DFT results

| Compound | Space group | System | Method | Remark | Result | lab value |
|---|---|---|---|---|---|---|
| In₄BrClI₂ | Cm, monoclinic | under 1 GPa pressure | DFT-PBEsol | - | theoretical energy band gap 0.73 eV | - |
| Ta₂Ni | Fm3̄m, cubic | - | DFT (r2SCAN) | without LO-TO splitting | top zone-centre optical mode 205 cm⁻¹ | - |
| Na2In2S3 | C2/m | - | PBE0@PBE | - | theoretical Eg (direct) 2.777 eV | - |
| Cu | - | - | SevenNet-l3i5 (machine-learned potential) | - | modulus of rigidity (Hill average) 40.23 GPa; E_Hill 111.1 GPa; elastic constant C11 182.4 GPa; elastic constant C12 141.7 GPa; elastic constant C44 63.23 GPa; Voigt-Reuss-Hill Poisson ratio ν_VRH 0.381 | shear modulus 48.3 GPa (293 K, isotropic aggregate), Young's modulus 129.8 GPa (298 K, OFHC grade), C11 169 GPa (fcc), C12 122.1 GPa (fcc), C44 75.6 GPa (single crystal, 300 K, ultrasonic pulse-echo), Poisson's ratio 0.33 (fcc, approximate) |
| 6H-SiC | P6₃mc, hexagonal | initial space group P63mc, form 1 | GW (G0W0 from PBE) | - | theoretical Eg (direct) 4.056 eV | SiC (3C, F-43m): smallest direct gap 6.0 eV (298 K) |
| SiS2 | Pa-3 | - | PBE+D3(BJ) | - | modulus of rigidity (Hill average) 62.50 GPa; E_Hill 158.1 GPa; ΔE (vs. I4̄2d phase) 379.5 meV atom⁻¹ | - |
| TiTaHf₂O₈ | Pmm2, orthorhombic | - | SevenNet-l3i5 (machine-learned potential) | - | minimum optical phonon frequency ω_min at the Γ point (imaginary modes negative) -63.24 cm⁻¹ | - |
| SnSiO₃ | P2/c, monoclinic | - | DFT (r2SCAN) | - | enthalpy of formation -2.28 eV atom⁻¹ | - |
| CsCl-type RuZr | - | - | DFT-PBE | - | elastic constant C44 63.47 GPa; Voigt-Reuss-Hill Poisson ratio ν_VRH 0.309; isotropic aggregate VP 5.630 km s⁻¹; isotropic aggregate VS 2.960 km s⁻¹; Debye characteristic temperature from elastic data 379.9 K | - |
| AlScO₃ | R3c, rhombohedral | - | MACE-MPA-0+D3(BJ) (machine-learned potential) | - | modulus of rigidity (Hill average) 105.2 GPa; E_Hill 264.9 GPa; elastic constant C11 378.5 GPa; elastic constant C12 166.2 GPa; elastic constant C13 95.04 GPa; elastic constant C33 243.7 GPa | AlScO3 (perovskite, Pnma): shear modulus 140 GPa (isotropic aggregate) |
| WO₃ | Pm3̄m, cubic | uniaxial strain ε = -3% along [110] | DFT (r2SCAN) | - | V/N 13.7 A^3/atom | unstrained WO3 (P21/c): volume 13.22 Å³/atom (diffraction) |
| In2GaAlSe6 | P-6m2 | - | DFT-PBE | doubtful | modulus of rigidity (Hill average) 18.91 GPa; E_Hill 51.07 GPa; elastic constant C11 78.27 GPa; elastic constant C12 59.79 GPa; elastic constant C13 32.02 GPa; elastic constant C33 106.9 GPa | - |